According to MACE-MPA-0 (machine-learned potential), MoFeB8 (molybdenum iron boride) in C2/m (under uniaxial strain of -2.25% in the [010] direction) has a total energy per atom referenced to zero strain of 5.025 meV atom⁻¹ and a uniaxial stress (+ tensile, − compressive) of -8.990 GPa.
At the GGA-PBEsol level, the Ca-Al compound CaAl2 in I4/mmm (lattice fixed to that of CaCd2) shows a frequency of the lowest Γ-point optical mode (negative values denote imaginary frequencies) of 137.1 cm^-1.
At the GGA-PBE level, RuRhCo2 in Cm (+1% biaxial strain in the (010) plane) shows an a of 9.570 Å, a b lattice parameter of 2.629 Å, a lattice constant c of 4.528 Å, a crystal density of 10.62 g/cm³, a ⟨dNN⟩ of 2.563 Å and a shortest Co–neighbor distance in the first coordination shell of 2.541 Å.
At the GGA-PBE level, CuCo2S4 in Fd-3m shows an E_f of -0.42 eV per atom.
According to GGA-PBE, Ba2SrTi3O9 (barium strontium titanium oxide) in P4mm has an a of 3.976 Å, a lattice constant c of 12.44 Å, a crystal density of 5.489 g/cm³ and a ⟨dNN⟩ of 2.084 Å.
According to DFT-LDA, F2MoO4Sn in Pmmm (2 GPa) has a calculated band gap Eg of 0.00 eV.
At the GGA-PBEsol level, InCu3O2 (indium copper oxide) in R-3m (under biaxial strain of +1.2% in the (0001) plane) shows an electronic density of states near the Fermi level (within about 0.2 eV) of 0.068 states/eV per atom, a total energy per atom referenced to zero strain of 0.714 meV atom⁻¹ and a direction-averaged in-plane stress σip (positive for tension) of 0.595 GPa.
According to r2SCAN meta-GGA, BaSrTi2O6 in Fm-3m (+1.5% biaxial strain in the (001) plane, other dimensions held) has a calculated band gap Eg of 2.12 eV. When BaSrTi2O6 (alloy, Pm-3m) is measured, the band gap is 3.46 eV (film, optical absorption edge).
According to PET-OMAD-S+D3(BJ) (machine-learned potential), Mo4S3Se4Te in Cm (under uniaxial strain of +3% in the [100] direction) has a volume per atom of 18.8 Å^3/atom.
According to HSE06 hybrid DFT, an atomically thin sheet of S3SeW2 (uniaxially strained in-plane by -0.5%, normal to a shortest lattice vector) (remark: doubtful) has a VBM depth below vacuum of 5.70 eV.
According to GGA-PBEsol, Pb7Bi4Se13 (lead bismuth selenide) in C2/m (under uniaxial strain of +1% in the [100] direction) has an a of 14.14 Å, a b lattice parameter of 4.190 Å, a lattice constant c of 23.36 Å, a crystal density of 8.006 g/cm³, a ⟨dNN⟩ of 2.893 Å and a shortest Se–neighbor distance in the first coordination shell of 2.777 Å. Experimentally, Pb7Bi4Se13 (C2/m) has a = 13.991, b = 4.262, c = 23.432 Å (300 K, on the paper's own axes). Experimentally, unstrained Pb7Bi4Se13 (monoclinic, C2/m) has a density of 7.96 g/cm³ (single crystal, 298 K, calculated from X-ray cell, X-ray diffraction).
According to vdW-DF-cx, SnMgO2 (tin magnesium oxide) in P4mm has a calculated direct band gap of 1.812 eV.